Simulation summary

## In4Zn5As4Te5 in Imm2
HSE06 results
calculated energy band gap: 1.2 eV

## BiAs3O6 in P4_332
r2SCAN+rVV10 results
bulk modulus K: 22 GPa

## Mn-Al compound MnAl in Pmma
r2SCAN results
magnetic moment per atom: 0.0 μB/atom

## Mg3HfBe2B26 (magnesium hafnium beryllium boride) in P-1, (001)-oriented surface
G0W0 from r2SCAN, with the vacuum from r2SCAN results
remark: the crystal distorts in a learned potential
E_vac − E_VBM at the G0W0 level: 4.73 eV
E_vac − E_CBM (G_0W_0): 3.56 eV

## BaSrI4 (barium strontium iodide) in P2_12_12_1
HSE06 results
calculated direct gap Eg^dir: 4.84 eV
calculated band gap including spin-orbit coupling: 4.48 eV

## AgPb3F8 (silver lead fluoride) in P4/mbm
HSE06+D3 results
average volume per atom: 17 Å^3/atom

## Cu2Mn3(AsO4)3 in C2/c
r2SCAN+U results
heat of formation: -1.6 eV per atom

## CaTa2O6 (calcium tantalum oxide) in P-31m
r2SCAN results
heat of formation: -3.3 eV per atom

## ZnNi4O5 in C2/m, (101) surface
r2SCAN+U results
surface formation energy: 1.1 J m⁻²

## Ca4Ir2HgGe (calcium iridium mercury germanide) in I4/mcm
r2SCAN results
magnetic moment per atom: 0.0 μB/atom

## Mg5Sn12GeO30 in Amm2
HSE06 results
theoretical density: 5.53 g/cm^3

## NaSrPd6Si (sodium strontium palladium silicide) in F-43m
r2SCAN results
shear modulus: 21 GPa
Young's modulus: 59 GPa

## trigonal YOF
r2SCAN results
heat of formation: -4.2 eV per atom
expt.: formation enthalpy = -1235 kJ/mol, or -4.266 eV/atom (powder, 298 K, oxide melt drop solution calorimetry)

## NaNi2AlO6 (sodium nickel aluminum oxide) in P1
r2SCAN+U+rVV10 results
average volume per atom: 11 Å^3/atom

## kesterite ZnAg2SiS4
r2SCAN+rVV10 results
bulk modulus K: 71 GPa

## ScCoP (scandium cobalt phosphide) in Pnma, (101)-oriented surface
r2SCAN results
H2O adsorption energy using the regularized-restored SCAN (r²SCAN) functional: -1.01 eV
NH3 adsorption energy using the regularized-restored SCAN (r²SCAN) functional: -1.05 eV
r2SCAN adsorption energy difference (H2O minus NH3): 0.040 eV